Calculations on the Ga(In)⁰ defect in Al₂GaInN₄ (I4̄) (simulation box of 32 atoms) with HSE06@PBE yield a calculated largest spacing between adjacent energy levels near the Fermi level of 3.164 eV and a calculated gap between the highest occupied and lowest unoccupied levels of 3.164 eV.

In the lab, MgO (Fm-3m) shows a density of 3.58 g/cm³ (Irtran 5). Calculations on zinc-blende MgO with DFT (PBEsol) yield a unit cell dimension a of 4.572 Å, a D_calc of 2.802 g/cm3, a mean nearest-neighbor separation of 1.980 Å and an average nearest-neighbor distance around Mg (CN = 4) of 1.980 Å.

Calculations on a neutral Bi vacancy in Sc2BiAlO6 (R3) (40-atom cell, from the pure elements) with SevenNet-0 (machine-learned potential) yield a defect formation enthalpy ΔH_f of 3.2 eV.

With DFT (PBEsol), we obtain for a (100)-oriented surface of FeB-type TiSi (thickness t = 9.8 Å) (remark: doubtful: it includes the strain energy of another functional's geometry) a surface energy γ of 2.5 J m⁻².

With DFT-LDA, we obtain for a (112̄0)-oriented surface of Ti₂CN (R3̄m) (thickness t = 4.5 Å) a DOS near E_F (about ±0.2 eV) of 0.435 states/eV per atom.

With WC, we obtain for a (101̄0)-oriented surface of TaW₂ (P3̄m1) (thickness t = 3.9 Å) (remark: doubtful: it includes the strain energy of another functional's geometry) a surface energy γ of 3.6 J m⁻².

Calculations on a (010)-oriented surface of monoclinic Ga₂Se₃ (thickness t = 11.7 Å) with DFT (PBEsol) yield a surface energy γ of 0.4 J m⁻².

With DFT (PBEsol), we obtain for a (101̄0)-oriented surface of MgKSb (P6₃mc) (thickness t = 4.2 Å) an E_vac − E_VBM of 3.5 eV.

When undoped Li2GeO3 (Cmc21) is measured, the optical gap is 6.0 eV. With r²SCAN+D3(BJ), we obtain for the N(O) defect (4-fold site) in Li₂GeO₃ (Cmc2₁) (1 of 18 replaced) a calculated largest spacing between adjacent energy levels near the Fermi level of 1.822 eV and a calculated gap between the highest occupied and lowest unoccupied levels of 1.488 eV.

With rev-vdW-DF2, we obtain for Hg₃Li (P6₃/mmc) a DOS near E_F (about ±0.2 eV) of 0.281 states/eV per atom.

In experiments on undoped Ge0.8Si0.2 (diamond, random alloy, Fd-3m), the band gap is 0.85 eV (300 K). Calculations on the P(Si) defect in Ge₄Si (I4̄m2) (1 of 6 replaced) with r²SCAN+rVV10 yield a calculated largest spacing between adjacent energy levels near the Fermi level of 0.452 eV and a calculated gap between the highest occupied and lowest unoccupied levels of 0.000 eV.

Calculations on Ni2AsBi (P-6m2) with DFT (PBEsol) yield a volume of 16 Å^3/atom.

With DFT (r2SCAN), we obtain for Zn4HfSnO8 (F-43m) (remark: doubtful) a harmonic average of the effective mass of holes over crystal directions of 1.864 mₑ.

Calculations on S substituting for C (next to 4 Nb and 2 Sc) in Sc2Nb2BC (Cm) (1 in 4) with DFT (PBEsol) yield a DOS near E_F (about ±0.4 eV) of 0.605 states/eV per atom.

Calculations on a (110)-oriented surface of NbAs₂ (I4/mmm) (thickness t = 7.2 Å) with DFT (PBEsol) yield a surface energy γ of 1.0 J m⁻².

With rSCAN, we obtain for WMoO6 (P4mm) a calculated largest spacing between adjacent energy levels near the Fermi level of 0.386 eV and a calculated gap between the highest occupied and lowest unoccupied levels of 0.386 eV.

With HSE06@PBE, we obtain for the (10-10) surface of In5AlN6 (P31m) (15.6 Å film) an E_vac − E_VBM of 6.0 eV.

With hybrid DFT (HSE06), we obtain for a (110)-oriented surface of K₆Cl₅Br (P2/m) (thickness t = 11.8 Å) a calculated direct band gap of 4.498 eV.

When In0.75Ga0.25P (P63mc) is measured, the band gap is 1.6 eV (nanostructure, 10 K, photoluminescence assigned to band-to-band emission). With DFT (PBEsol), we obtain for the Se(P) defect (site 2 of 4) in GaIn₃P₄ (R3m) (6.25% Se doping) a calculated largest spacing between adjacent energy levels near the Fermi level of 0.319 eV and a calculated gap between the highest occupied and lowest unoccupied levels of 0.000 eV.

In experiments on GeO2 (P42/mnm), the band gap is 4.68 eV (rutile). With HSE06@PBE, we obtain for rutile GeO₂ a calculated largest spacing between adjacent energy levels near the Fermi level of 2.987 eV and a calculated gap between the highest occupied and lowest unoccupied levels of 2.987 eV.

Calculations on the V(Ti)⁰ defect in AlTi (P6̄m2) (simulation box of 36 atoms) with DFT (PBEsol) yield a mean outward relaxation of the nearest neighbours around the defect of 0.026 Å and a maximum host-atom displacement of 0.059 Å.

With DFT (r2SCAN), we obtain for the Pb(Al) defect (next to 9 Al and 5 Ru) in Al₃Ru₂ (I4/mmm) (1 of 15 replaced) (remark: doubtful: it includes the strain energy of another functional's geometry) a ΔE_sub of 3.2 eV.

Calculations on the Al(As)⁰ defect (site 2 of 3) in Al₂AsSb (P3m1) (supercell size: 48 atoms, reference: pure elements) with BLYP+D4 (remark: doubtful: it includes the strain energy of another functional's geometry) yield a defect formation enthalpy ΔH_f of 2.8 eV.

Calculations on Sn substituting for Si in HfTiGe2Si2 (F222) (8.33% Sn) with DFT (PBE) yield a unit cell dimension a of 5.072 Å, a cell parameter along the b axis of 8.701 Å, a length of lattice vector c of 8.951 Å, a mean dopant–neighbour distance over the 10 closest atoms of 2.895 Å and a change in average atomic volume of 1.864 %.

Calculations on ZnCuO₂ (P3m1) with DFT (r2SCAN) (remark: doubtful) yield a DOS near E_F (about ±0.4 eV) of 0.686 states/eV per atom.

Calculations on Cd substituting for Cu in L12 AlCu3 (Pm-3m) (1 in 24) with DFT (PBE) yield a DOS near E_F (about ±0.4 eV) of 0.296 states/eV per atom.

Calculations on a (010)-oriented surface of orthorhombic PtSi (Pnma) (thickness t = 7.2 Å) with DFT (PBEsol) yield a surface energy γ of 1.7 J m⁻².

With DFT-LDA, we obtain for a (112̄0)-oriented surface of Al₃In₂Sb₅ (R3m) (thickness t = 4.5 Å) a conduction band minimum below the vacuum level of 3.9 eV.

Calculations on Ti₆Ba₂O₁₃ (C2/m) with DFT (PBE) (remark: doubtful) yield a DOS near E_F (about ±0.4 eV) of 0.282 states/eV per atom.

In the lab, ZrO2 (phase not stated) shows a density of 5.8 g/cm³ (engineering ceramic). With DFT (r2SCAN), we obtain for ZrO₂ (C2/m) a unit cell dimension a of 13.27 Å, a cell parameter along the b axis of 3.987 Å, a length of lattice vector c of 7.063 Å, a D_calc of 4.584 g/cm3, a mean nearest-neighbor separation of 2.008 Å and a conventional unit cell angle β of 107.2 degrees.

Calculations on a (010)-oriented surface of Ir₂TiWO₈ (Immm) (thickness t = 9.7 Å) with PET-OMat-S (machine-learned potential) yield a surface energy γ of 1.2 J m⁻².

Calculations on a neutral Se-on-Ta antisite in TaMoS2Se2 (P-6m2) (24-atom cell) with PBE+D3(BJ) (remark: doubtful) yield a DOS near E_F (about ±0.4 eV) of 0.233 states/eV per atom.